DFT results

compound  symmetry  case  method  remark  result  experimental value
neodymium cobalt silicide NdCoSi3  I4mm  -  r2SCAN meta-GGA  4f moments left out  total magnetic moment per atom 0.00 μ_B/atom  -
MnAu  P4/mmm  (211) surface  r2SCAN meta-GGA  -  WF 4.18 eV  -
zircon LuVO4  -  -  HSEsol  -  total magnetic moment per atom 0.00 μ_B/atom  -
Fe8Co  I4/mmm  -  PBEsol+DMFT at 600 K with a fixed double counting  -  magnetic-ion character at the poorer band edge in DMFT, set to 0 if gapless or if a wide band determines the gap 0.00 %; DMFT lasting moment m averaged over the Fe sites 1.93 Bohr magnetons  -
gadolinium nickel oxide Gd2Ni2O5  P4/mmm  -  r2SCAN+U  -  G-modulus 58 GPa; Young's modulus of elasticity 153 GPa  -
Cu2NiSiO5  C2/m  -  r2SCANh  -  band gap calculated with the r2SCANh hybrid functional 2.67 eV; Eg,dir − Eg (r2SCANh) 0.03 eV  -
HfZrCN  R3m  -  r2SCAN meta-GGA  -  cell volume per atom 12.3 Å³ per atom  -
Ba2ZnSi2O7  C2/c  -  r2SCAN meta-GGA  -  cell volume per atom 14.9 Å³ per atom  volume 14.81 Å³/atom (293 K, diffraction)
Lu2Se2S  Immm  -  r2SCAN+rVV10  -  E_f -2.15 eV per atom  -
Fe2Co3Ge  P-3m1  -  r2SCAN with spin-orbit coupling in second variation  -  orbital magnetic moment of the most magnetic atom (r2SCAN) 0.042 Bohr magnetons  -
Mg2ZnP2  P3m1  -  r2SCAN+rVV10  -  calculated bandgap 1.35 eV  -
ZnNi2O4  I41/a  -  DFT (PBEsol)  -  E_f -1.03 eV per atom  -